{"compound": "orthorhombic Sr2Cu3O5", "space_group": "Cmmm, orthorhombic", "method": "DFT-r2SCAN", "a-axis lattice constant [Å]": 3.915, "lattice parameter b [Å]": 19.33, "c-axis length [Å]": 3.473, "mass density [g cm⁻³]": 5.634, "mean NN distance [Å]": 2.047, "mean bond length at the Sr site for 8-fold coordination [Å]": 2.619, "experiment": "a = 3.929 Å (290 K, powder X-ray diffraction, on the paper's own axes)"}
{"compound": "Ta3Rh5", "space_group": "Cmmm", "method": "DFT (LDA)", "remark": "doubtful: it includes the strain energy of another functional's geometry", "heat of formation [eV/atom]": -0.51}